Calculated properties

| compound | space group | case | functional | remark | result | experimental value |
|---|---|---|---|---|---|---|
| Pt-Pd-Cu compound PtPd2Cu9 | P4/mmm | -2% axial strain in the [100] direction | r²SCAN | - | c lattice constant 11.15 angstrom; ρ_calc 10.91 g/cm3; average nearest-neighbor distance 2.587 angstrom; shortest bond length from Pd to its first coordination sphere 2.587 angstrom; maximum first-shell bond length around palladium 2.625 angstrom; average strain perpendicular to the loading direction 0.855 % | - |
| Hf-Nb-Mo compound Hf4Nb4Mo | I4/mmm | +2.4% axial strain in the [100] direction | r²SCAN | - | c lattice constant 3.330 angstrom; ρ_calc 11.14 g/cm3; average nearest-neighbor distance 2.811 angstrom; shortest bond length from Mo to its first coordination sphere 2.823 angstrom; maximum first-shell bond length around molybdenum 2.823 angstrom; average strain perpendicular to the loading direction -0.721 % | - |
| AlB4N5 | I-4m2 | under biaxial strain of -1.5% in the (100) plane | HSE | - | c lattice constant 18.81 angstrom; ρ_calc 3.604 g/cm3; average nearest-neighbor distance 1.588 angstrom; shortest bond length from N to its first coordination sphere 1.560 angstrom; maximum first-shell bond length around nitrogen 1.588 angstrom; lattice strain perpendicular to the (100) planes 0.432 % | - |
| AlB5N6 | P3m1 | under biaxial strain of -1.2% in the (10-10) plane | r²SCAN | - | c lattice constant 12.99 angstrom; ρ_calc 3.514 g/cm3; average nearest-neighbor distance 1.560 angstrom; shortest bond length from N to its first coordination sphere 1.513 angstrom; maximum first-shell bond length around nitrogen 1.622 angstrom; lattice strain perpendicular to the (10-10) planes 0.367 % | - |
| Nb5Si3 | I4/mcm | +3% uniaxial strain along [100] | r²SCAN | - | c lattice constant 11.79 angstrom; ρ_calc 6.957 g/cm3; average nearest-neighbor distance 2.575 angstrom; shortest bond length from Si to its first coordination sphere 2.425 angstrom; maximum first-shell bond length around silicon 2.946 angstrom; average strain perpendicular to the loading direction -0.647 % | unstrained Nb5Si3 (I4/mcm): density = 7.16 g/cm³; unstrained Nb5Si3 (tetragonal, I4/mcm): a = 6.57, c = 11.881 Å |
| C24H16 | P21 | at 2 GPa | rVV10 | doubtful | c lattice constant 16.41 angstrom; ΔV/V0 -9.259 % | C24H16 (P21): a = 6.157, b = 7.252, c = 16.757 Å (single crystal, single-crystal X-ray diffraction, on the paper's own axes) |
| Mg-Sc-Al compound MgScAl6 | P4/mmm | under biaxial strain of +0.5% in the (001) plane | r²SCAN | doubtful: the k-mesh, or the interpolation on it, may be too coarse | c lattice constant 4.084 angstrom; shortest bond length from Mg to its first coordination sphere 2.893 angstrom; maximum first-shell bond length around magnesium 2.912 angstrom | - |
| lutetium oxide (Lu3O) | P6_3/mcm | under biaxial strain of -0.8% in the (10-10) plane | r²SCAN | - | c lattice constant 5.508 angstrom; ρ_calc 10.56 g/cm3; average nearest-neighbor distance 2.352 angstrom; shortest bond length from Lu to its first coordination sphere 2.339 angstrom; maximum first-shell bond length around lutetium 2.364 angstrom; lattice strain perpendicular to the (10-10) planes 0.590 % | - |
| Sn2GeSi | R-3m | under biaxial strain of +1.2% in the (11-20) plane | r²SCAN | - | c lattice constant 42.89 angstrom; ρ_calc 4.931 g/cm3; average nearest-neighbor distance 2.621 angstrom; shortest bond length from Sn to its first coordination sphere 2.636 angstrom; maximum first-shell bond length around tin 2.750 angstrom; lattice strain perpendicular to the (11-20) planes -0.846 % | - |
| Zr3Mo2C2N3 | R3m | pressure: 5 GPa | r²SCAN | doubtful | c lattice constant 37.98 angstrom | - |
| YbBr2 | Pnnm | - | HSE | - | c lattice constant 4.317 angstrom; ρ_calc 5.651 g/cm3 | a = 6.63, b = 6.93, c = 4.37 Å (diffraction, on the paper's own axes) |
| anti-rutile dititanium nitride | - | under biaxial strain of +1.2% in the (100) plane | r²SCAN | - | c lattice constant 3.059 angstrom; ρ_calc 4.890 g/cm3; average nearest-neighbor distance 2.076 angstrom; shortest bond length from N to its first coordination sphere 2.076 angstrom; maximum first-shell bond length around nitrogen 2.085 angstrom; lattice strain perpendicular to the (100) planes -1.143 % | unstrained Ti2N (P42/mnm): density = 4.91 g/cm³ (X-ray density); unstrained Ti2N (anti-rutile type, P42/mnm): a = 4.943, c = 3.036 Å (298 K) |
| iridium tungsten oxide (IrWO4) | I4_1md | +1.6% axial strain in the [100] direction | r²SCAN | - | c lattice constant 6.247 angstrom; ρ_calc 10.79 g/cm3; average nearest-neighbor distance 1.969 angstrom; shortest bond length from Ir to its first coordination sphere 2.020 angstrom; maximum first-shell bond length around iridium 2.084 angstrom; average strain perpendicular to the loading direction -0.328 % | - |
| barium strontium gallium fluoride (BaSrGa2F10) | Imm2 | - | r²SCAN | - | c lattice constant 5.888 angstrom; ρ_calc 4.192 g/cm3 | - |
| C2H9N11O8 | C2/c | at 0.5 GPa | r2SCAN+D3(BJ) | doubtful: two programs disagree under rVV10 | c lattice constant 12.48 angstrom | C2H9N11O8 (C2/c): a = 11.682, b = 8.145, c = 13.002 Å (single crystal, 85 K, single-crystal X-ray diffraction, on the paper's own axes) |
| carbon dioxide (CO2) | P4_2/mnm | - | HSE06+D3 | - | c lattice constant 4.817 angstrom; ρ_calc 1.607 g/cm3; average nearest-neighbor distance 1.162 angstrom | CO2 (solid, Pa-3): density = 1564 kg/m³, or 1.564 g/cm³ (194.25 K, solid at equilibrium with its vapour) |